{"formula": "orthorhombic Lu2ZrO5", "sg": "No. 63", "xc": "r2SCAN meta-GGA", "electronic permittivity by r2SCAN": 3.71}
{"formula": "Mo3Se4", "sg": "R-3", "xc": "r2SCAN meta-GGA", "formation energy [eV per atom]": -0.60}
{"formula": "K2HgO2", "sg": "I4/mmm", "case": "(110) surface", "xc": "r2SCAN meta-GGA", "surface energy [J/m²]": 0.23}
{"formula": "cubic double perovskite Ba2CaMoO6(100)", "xc": "r2SCAN meta-GGA", "surface energy [J/m²]": 1.00}
{"formula": "orthorhombic ordered CuTe0.75Se0.25", "sg": "No. 25", "xc": "r2SCAN meta-GGA", "volume [Å³ per atom]": 23.0}
{"formula": "monoclinic Nb5Se2S2(001)", "sg": "No. 12", "xc": "r2SCAN meta-GGA", "work function [eV]": 3.59}
{"formula": "monoclinic lanthanum nickel manganese oxide(10-1)", "xc": "r2SCAN meta-GGA", "surface energy [J/m²]": 1.46}
{"formula": "monoclinic Zr6N5", "sg": "No. 12", "xc": "r2SCAN meta-GGA", "shear modulus [GPa]": 124, "Young's modulus [GPa]": 315}
{"formula": "trigonal CeCuGeH(01-12)", "sg": "No. 164", "xc": "RPBE", "adsorption energy of H by RPBE [eV]": -0.24}
{"formula": "tetradymite-type Sb2Te2Se", "observed": "band gap = 0.34 eV (296 K, optical transmission)", "xc": "HSE06 hybrid DFT", "theoretical least direct gap [eV]": 0.18, "theoretical band gap with spin-orbit coupling [eV]": 0.19}
{"formula": "orthorhombic AgMg2GaS4", "sg": "No. 31", "xc": "r²SCAN+rVV10", "formation energy [eV per atom]": -1.13}
{"formula": "tetragonal CaAg8Zn4", "sg": "No. 139", "xc": "GGA-PBEsol", "shear modulus [GPa]": 29, "Young's modulus [GPa]": 79}